At the HSE06, as a correction to r²SCAN+rVV10 level, wolframite-type manganese molybdate(010) [P2/c, no. 13] shows an ionisation energy by HSE06 of 6.11 eV and an electron affinity by HSE06 at the most stable face of 3.96 eV.

According to PBEsol, O2Zr5 [C2/c, no. 15] has a formation energy of -1.67 eV/atom.

According to r2SCAN, GdRh2 [Fd-3m, no. 227] has a formation energy of -0.74 eV/atom. When GdRh2 (Fd-3m) is measured, the formation enthalpy is -196 kJ/mol (give or take 0.017, by direct synthesis calorimetry).

According to r2SCAN, Ga2Y(11-22) [P6/mmm, no. 191] has a surface energy of 1.25 J/m2.

At the r²SCAN+rVV10 level, ordered ZnTe0.25Se0.75(100) [P-43m, no. 215] shows a surface energy of 0.65 J/m2.

According to RPBE, BaPt(10-10) [P6_3/mmc, no. 194] has an adsorption energy of N by RPBE of 0.86 eV.

At the r²SCAN+rVV10 level, NaRhTe2 [P-3m1] shows a shear modulus of 28 GPa and a Young's modulus of 72 GPa.

According to r2SCAN, Ba5Ga4Se10(110) [Cmme, no. 67] has a surface energy of 0.35 J/m2.

According to r2SCAN, ordered YGa0.125Al0.875O3 [P-1, no. 2] has a formation energy of -3.56 eV/atom.

At the r2SCAN level, Hf2Nb3Si4 [P2_1/c, no. 14] shows a formation energy of -0.86 eV/atom.

According to r2SCAN, CNTh2 [R-3m, no. 166] has an elongation of the equilibrium shape of 1, a flatness of the equilibrium shape of 1.03, a mean surface energy of the equilibrium shape of 1.006 J/m², a formation energy of a 5 nm particle of -0.934 eV per atom and a sphericity of the equilibrium shape of 0.83.

According to HSE06, Bi3AsTe3S3 [R3m] (remark: without spin-orbit coupling) has a calculated band gap of 0.40 eV.